First-principles data

Task: estimate the PBEsol result for NbCo5 (F-43m) (at 6 GPa).
Answer: volume 11.2 Å³/atom

Q: What does LDA give for Mg3CdO4 (R-3m)?
A: The elastic constant C33 is 336.3 GPa, the elastic constant C44 is 98.95 GPa, the Poisson's ratio (Hill average) is 0.235, the longitudinal speed of sound in a polycrystal is 7.731 km/s, the transverse speed of sound in a polycrystal is 4.550 km/s and the elastic Debye temperature is 696.5 K.

Task: estimate the PBEsol result for NaPd2 (Fd-3m).
Answer: bulk modulus 96 GPa

Q: What does r2SCAN give for Li4Br2IClF4 (Amm2)?
A: The mean electron effective mass is 2.05 m_e.

Task: estimate the HISS+SOC result for ordered SnPTe0.5Se0.5 (Imm2).
Answer: theoretical band gap 0.00 eV

Q: What does PBEsol give for YTiPdCu (F-43m) (remark: without LO-TO splitting)?
A: The highest zone-center phonon frequency is 198 cm-1.

Q: What does LDA (VWN) give for NiO (R-3m)?
A: The net magnetic moment is 0.00 μB/atom.

Q: What does r2SCAN give for MgZnTe2 (P-4m2) (-2.25% biaxial strain in the (001) plane, other dimensions held)?
A: The static dielectric constant is 8.5.

Q: What does r2SCAN give for Sc2TiInO (P4/mmm)?
A: The net magnetic moment is 0.28 μB/atom.

Task: estimate the HSE06+D3(BJ) result for ordered BiSeI0.75Br0.25 (Cm).
Answer: volume 32.6 Å³/atom

Task: estimate the LDA result for ordered In0.4Ga0.4Al0.2P (I-4m2).
Answer: theoretical band gap 1.11 eV

Task: estimate the PBEsol result for ordered YSc0.5In0.5N2 (Cmmm) (at 8 GPa) (remark: doubtful).
Answer: mean electronic relative permittivity 10.14 and long-wavelength refractive index (mean over directions) 3.184

Task: estimate the PET-OMAD-S (machine-learned potential) result for W4GaC2As (P-6m2).
Answer: formation energy 0.08 eV/atom

Q: What does PBEsol give for YCoBN (P4/nmm)?
A: The volume is 11.0 Å³/atom.

Task: estimate the SG4 result for cubic BaSi2 (+2% biaxial strain in the (111) plane, other dimensions held).
Answer: energy relative to the unstrained cell 8.539 meV/atom and mean in-plane stress, positive in tension 2.729 GPa

Q: What does rev-vdW-DF2 give for ordered Sn0.4Si0.2Ge0.4 (R3m) (remark: doubtful: it includes the strain energy of another functional's geometry)?
A: The formation energy is 0.12 eV/atom.

Task: estimate the r2SCAN+D3(BJ)-ATM result for Sr2Sc3InO8 (Cm).
Answer: mean electronic relative permittivity 4.187 and long-wavelength refractive index (mean over directions) 2.046

Task: estimate the PBEsol result for TlNaCdSnS4 (I-4).
Answer: formation energy -0.62 eV/atom

Task: estimate the PET-OMat-S (machine-learned potential) result for HfTa3Cr8 (P-4m2).
Answer: shear modulus (Hill average) 84.63 GPa, Young's modulus (Hill average) 226.5 GPa, elastic constant C11 351.1 GPa, elastic constant C12 164.1 GPa, elastic constant C13 183.7 GPa and elastic constant C33 331.0 GPa

Q: What does HSE06 give for ordered CaHf0.5Ti0.5Sb2 (P2/m)?
A: The formation energy is -0.81 eV/atom.

Task: estimate the PBEsol+SOC result for Ni2ZrTiO6 (R3).
Answer: theoretical band gap 0.94 eV

Task: estimate the r2SCAN result for Ga2B3As3Sb2 (Imm2).
Answer: theoretical band gap 0.00 eV

Q: What does r2SCAN give for TaGeSi (C2/m)?
A: The density is 10.20 g/cm³, the mean distance to the nearest neighbour is 2.709 Å, the lattice constant a is 8.939 Å, the lattice constant b is 3.323 Å, the lattice constant c is 6.656 Å and the β of the conventional cell is 111.8 °.

Q: What does rVV10 give for W2TiMoTe8 (P-6m2) (+0.75% uniaxial strain along [11-20])?
A: The lowest optical phonon at the zone centre (negative if imaginary) is 13.40 cm⁻¹.

Task: estimate the PBEsol result for Ga2SbS4 (I4/m) (+1.6% biaxial strain in the (001) plane).
Answer: energy relative to the unstrained cell 1.858 meV/atom and mean in-plane stress, positive in tension 0.686 GPa

Q: What does r2SCAN give for Al2SnSe (I-42d) (+1% biaxial strain in the (110) plane)?
A: The volume is 27.3 Å³/atom.

Q: What does PBEsol give for Ta2IrPtCu2Al2 (P-4m2)?
A: The density of states within about 0.2 eV of the Fermi level is 0.392 states/eV per atom.

Q: What does BLYP give for La2Ir (Pnnm)?
A: The formation energy is -0.77 eV/atom.

Task: estimate the r2SCAN result for LiNbIrTl (F-43m).
Answer: hole mass (harmonic mean over directions) 0.288 m_e

Q: What does HSE06 give for Rb2WOCl5 (I4mm)?
A: The formation energy is -1.63 eV/atom.

In experiments on LaNbO4 (monoclinic fergusonite, C2/c), the band gap is 4.35 eV (powder, UV-vis diffuse reflectance).
Q: What does HSE06 give for LaNbO4 (Cmc2_1)?
A: The theoretical band gap is 4.52 eV.

Q: What does r2SCAN+SOC give for Sr2NbO4 (I4/mmm)?
A: The density of states within about 0.2 eV of the Fermi level is 0.416 states/eV per atom.